Computed values

Ba2InSbSe5 (space group Cmc21, #36) | HSE06 | cell volume per atom: 30 Å3/atom [observed: volume = 29.56 Å³/atom (153 K, diffraction)]
Cs2AgBiBr6 double perovskite | r2SCAN+rVV10 (remark: the highest of several) | ν_LO(Γ): 183 cm⁻¹
calcite-type FeBO3 | PBE+U (remark: in its own antiferromagnetic order) | magnetic moment per atom: 0.0 Bohr magnetons per atom
tetragonal CsPb2Br5 | r2SCAN+rVV10, Reuss's bound, as under hydrostatic pressure | compression modulus: 17 GPa [observed: bulk modulus = 11.5 GPa (tetragonal layered, high-pressure diffraction)]
NaAsS2 (space group P21/c, #14) | BLYP (remark: it relaxed far from the starting structure) | cell volume per atom: 27 Å3/atom [observed: volume = 23.13 Å³/atom (diffraction)]
Cr3C2 (space group Pnma) | BLYP | magnetic moment per atom: 0.0 Bohr magnetons per atom
delta-Y2S3 (space group P21/m) | PBE | cell parameter a: 10.210 Å | b: 4.041 Å | c-axis lattice parameter: 17.669 Å | lattice angle β: 98.62 deg
YbVO4 (space group I41/amd) | LAK | formation energy: -3.1 eV per atom
UAs2 (space group P4/nmm, #129) | PET-OMat (a learned potential that was trained on PBE), at its own relaxed structure and not DFT's | formation energy: -0.7 eV per atom [observed: formation enthalpy = -251 kJ/mol (298 K)]
monoclinic TlGaSe2 (space group C2/c), on the r2SCAN+rVV10 structure | an optimally tuned hybrid with spin-orbit coupling | calculated band gap: 1.9 eV [observed: band gap = 1.93 eV]
KNbO3 (space group Pm-3m, #221) | r2SCAN+rVV10 | cohesive energy per atom: 6.07 eV per atom
RbSc(SeO3)2 (space group P63mc, #186) | HSE06 | cell parameter a: 5.608 Å | c-axis lattice parameter: 12.724 Å [observed: a = 5.593, c = 12.233 Å (298 K, diffraction)]
alpha-MoO3 (space group Pnma) | BEEF-vdW | cell parameter a: 15.521 Å | b: 3.677 Å | c-axis lattice parameter: 4.027 Å [observed: a = 13.864, b = 3.698, c = 3.958 Å (powder X-ray diffraction, on the paper's own axes)]
wurtzite AlN (space group P63mc) | PBE | cell parameter a: 3.130 Å | c-axis lattice parameter: 5.018 Å [observed: a = 3.112, c = 4.982 Å (300 K)]
AlSb (space group F-43m, #216) | r2SCAN+D3 | high-frequency dielectric constant: 10.1 [observed: electronic permittivity = 10.24 (cubic)]
perovskite KCuF3 (space group I4/mcm, #140) | HSE06 | calculated band gap: 4.6 eV